Computed values

At the QSGW level, BaHfN$_2$ (P4/nmm) shows a least direct gap by QSGW of 3.19 eV. In the lab, BaHfN2 (P4/nmm) shows a smallest direct gap of 2.18 eV (298 K, diffuse reflectance).
According to QSGW, Li$_2$PdO$_3$ (C2/m) has a least direct gap by QSGW of 4.28 eV. As measured, it has a band gap of 2.29 eV (UV-vis diffuse reflectance).
At the QSGW level, chalcopyrite MgSiP$_2$ shows a least direct gap by QSGW of 2.65 eV. When it is measured, the band gap is 2.34 eV (chalcopyrite, UV-vis-NIR transmittance).
At the QSGW level, YOCl (R-3m) shows a least direct gap by QSGW of 8.40 eV.
According to QSGW, Ca$_2$H(BH$_4$)$_3$ (Cm) has a least direct gap by QSGW of 8.76 eV.
According to QSGW, beta-Ga$_2$Se$_3$ (Cc) has a least direct gap by QSGW of 2.90 eV. In experiments on Ga2Se3 (Cc), the band gap is 1.98 eV (β, 300 K, electrical).
At the QSGW level, B$_3$O$_4$F (Pna2$_1$) shows a least direct gap by QSGW of 13.76 eV.
According to QSGW, MgB2O4 (I-4) has a least direct gap by QSGW of 11.90 eV.
According to QSGW, vacancy-ordered double perovskite Cs2SnCl6 (Fm-3m) has a least direct gap by QSGW of 6.42 eV. When it is measured, the band gap is 3.9 eV (vacancy-ordered double perovskite).
According to QSGW, fluorite-type HgF$_2$ has a least direct gap by QSGW of 5.84 eV.
According to QSGW, antifluorite K$_2$O has a least direct gap by QSGW of 6.08 eV.
At the QSGW level, SrCO$_3$ (R3m) shows a least direct gap by QSGW of 9.63 eV.